First-principles data

In2Ir2B (Immm, no. 71) by r2SCAN → density of states N(E) averaged over approximately EF ± 0.2 eV 0.299 states/eV per atom
SnCuLaS3 (P21/m, no. 11) by r2SCAN (remark: doubtful: it relaxed to a cell whose proportions differ from the given one's by over 8%) → calculated band gap 1.76 eV
Ba2TeI2 (R-3m, no. 166) by AK13 → average electron effective mass 1.10 m_0
Pb4SSeTe2 (P3m1, no. 156) by SevenNet-l3i5 (machine-learned potential) → lowest optical-branch frequency at the BZ center (negative for an imaginary mode) 24.88 cm^-1
RbLiCl2 (P4/nmm), +1.6% uniaxial strain along [001] by PET-OMat-S (machine-learned potential) → strain energy 0.698 meV atom⁻¹, uniaxial tensile stress (negative in compression) 0.491 GPa
In3AlP3Bi (Cm) by PET-OMat-S+D3(BJ) (machine-learned potential) → lowest optical-branch frequency at the BZ center (negative for an imaginary mode) 24.58 cm^-1
CuNa4RbO2Se (P4/mmm, no. 123) by HSE12 → Debye temperature from elastic wave velocities 278.3 K
silver aluminate (Pna21, no. 33), ε_[001] = +4.5%, uniaxial by PET-OMat-S (machine-learned potential) → cell volume per atom 13.3 Å³/atom; vs experimental value: unstrained AgAlO2 (Pna21): volume 12.73 Å³/atom (diffraction)
MgSrC2O6 (R-3, no. 148), +2% (0001) biaxial strain, out-of-plane dimension fixed by HISS+SOC → calculated band gap 8.08 eV
GaCo3Sc2 (R-3m, no. 166), ε_[1-100] = +1%, uniaxial by r2SCAN+rVV10 → density of states N(E) averaged over approximately EF ± 0.2 eV 1.111 states/eV per atom, strain energy 0.803 meV atom⁻¹, uniaxial tensile stress (negative in compression) 1.888 GPa
Mg6IrAg2 (P-3m1) by PBEsol → lowest optical-branch frequency at the BZ center (negative for an imaginary mode) 56.39 cm^-1, ρab (phonon-limited, 300 K) 8.773 uOhm cm, phonon-limited electrical resistivity ρc at 300 K 10.77 uOhm cm, dimensionless electron–phonon coupling λel-ph 0.319, average distance an electron travels between collisions at 300 K 13.35 nm
HfNa2Cs2Se3S (P1, no. 1) by r2SCAN → ΔEf -1.51 eV atom⁻¹